Q: What does DFT (PBEsol) give for Hg$_{2}$Mn$_{3}$Se$_{4}$Te [Imm2]?
A: The V/N is 27.3 Å3/atom.

Task: estimate the SCAN result for HfTiNi$_{2}$Si$_{2}$ [R3m] (-1% equibiaxial strain in (0001)).
Answer: calculated minimum direct band gap 1.231 eV

Task: estimate the mTASK result for Sb$_{4}$S$_{2}$Se$_{3}$Te [Pm] (constrained to the In$_{4}$S$_{2}$Se$_{3}$Te lattice).
Answer: E$_{onset}$ (α = 10 μm⁻¹) 1.581 eV, spectral reflectance at 589 nm 53.05 %, refractive index at 589 nm 5.581, absorption index k at 589 nm 2.058, refractive index at 193 nm 0.770 and absorption index k at 193 nm 1.702

Q: What does PET-OMat-S (machine-learned potential) give for Mn$_{6}$Pd$_{5}$Ni [Immm] (remark: not the ground state; without LO-TO splitting)?
A: The highest Γ-point phonon frequency is 220 cm-1.

Q: What does HSE06 hybrid DFT give for cubic KMnCl$_{3}$ (-2% equibiaxial strain in (111))?
A: The largest single-site spin moment (m$_{max}$) is 4.556 μB, the E$_{strained}$ − E$_{unstrained}$ is 3.885 meV atom⁻¹ and the ⟨σ$_{∥}$⟩ (tension positive) is -1.245 GPa.
As measured, unstrained KMnCl3 (β, Pnma) has an ordered moment of 3.78 μB (for Mn, spiral magnetic structure).

Q: What does DFT (PBEsol) give for Sr2CuAuIn4 [Amm2]?
A: The V/N is 24.3 Å3/atom.

Task: estimate the r2SCAN meta-GGA result for Ga$_{2}$Te$_{3}$ [I4$_{1}$md] (constrained to the Al$_{2}$Te$_{3}$ lattice).
Answer: direction-averaged hole mass m$_{h}$ (harmonic mean) 0.350 m₀
As measured, unstrained Ga2Te3 (α, cubic, F-43m) has a hole mass of 0.23 m_e.

Task: estimate the HISS+SOC result for stannite Cu$_{2}$ZnGeSe$_{4}$ [I$\bar{4}$2m] (+3% uniaxial strain parallel to [110]).
Answer: V/N 22.1 Å3/atom
Measurements on unstrained Cu2ZnGeSe4 (I-42m) find a volume of 21.73 Å³/atom (diffraction).

Task: estimate the r2SCAN+D4 result for BiOF [R$\bar{3}$m].
Answer: effective mass of electrons 0.53 m₀

Task: estimate the HSEsol result for MnFe$_{8}$Co$_{3}$Pd$_{4}$ [P4mm].
Answer: total magnetic moment per atom 2.21 μB per atom

Q: What does r2SCAN meta-GGA give for Pb$_{2}$CaNBi [P4/mmm]?
A: The V/N is 25.3 Å3/atom.

Q: What does DFT (PBEsol) give for ZrFeRhGa [F$\bar{4}$3m]?
A: The electronic DOS in a window of about ±0.2 eV centered on the Fermi energy is 0.160 states/eV per atom, the mean Fermi speed is 2.842 10⁵ m/s, the polycrystalline shear modulus in the Voigt-Reuss-Hill approximation is 90.76 GPa, the Young's modulus (Voigt–Reuss–Hill average) is 236.4 GPa, the elastic tensor component C$_{11}$ is 312.7 GPa and the elastic tensor component C$_{12}$ is 142.8 GPa.

Task: estimate the vdW-DF2 result for Y$_{4}$TiP$_{5}$ [I4/m] (remark: doubtful: it includes the strain energy of another functional's geometry).
Answer: heat of formation -1.50 eV per atom

Task: estimate the optPBE-vdW result for Rh$_{8}$Ag [I4/mmm].
Answer: V/N 14.9 Å3/atom

Task: estimate the HSE06 hybrid DFT result for VRu$_{3}$ [P6$_{3}$/mmc] (+5.4% [0001]/[11$\bar{2}$0] shear strain).
Answer: calculated band-gap energy 0.00 eV

Q: What does r2SCAN+D3(BJ) give for H$_{4}$Hg$_{2}$P$_{2}$BrCl [Pmm2]?
A: The effective mass of electrons is 0.68 m₀.